DFT results

## K3InAs2 in Ibam
r2SCAN+rVV10 results
V/N: 32.9 A^3/atom

## Rb3As in P63/mmc
r²SCAN results
V/N: 43.0 A^3/atom

## ZnGaSnSb3 in Imm2
r2SCAN+rVV10 results
V/N: 30.3 A^3/atom

## Nb36ZnGa17C18 in P-6m2
r²SCAN results
V/N: 14.4 A^3/atom

## HfGeSe in P4/nmm
r2SCAN+rVV10 results
V/N: 18.6 A^3/atom
lab value: volume 18.61 Å³/atom (diffraction)

## ZrIrSi in Pnma
LDA results
V/N: 15.5 A^3/atom

## Zr15IrSi16 in C2
r²SCAN results
V/N: 17.4 A^3/atom

## ThAl3 in P63/mmc
r²SCAN results
V/N: 21.2 A^3/atom

## K2MgZnF6 in Fm-3m
r²SCAN results
V/N: 12.9 A^3/atom

## Ca2Ni3O8 in C2/m
r2SCAN+U results
V/N: 11.0 A^3/atom

## SiS2 in P21/c
r2SCAN+rVV10 results
V/N: 22.9 A^3/atom
lab value: SiS2 (I-42d): volume 21.34 Å³/atom (diffraction)

## wurtzite-derived Zn3MoN4
r2SCAN+rVV10 results
V/N: 12.0 A^3/atom
lab value: volume 12.33 Å³/atom (295 K, diffraction)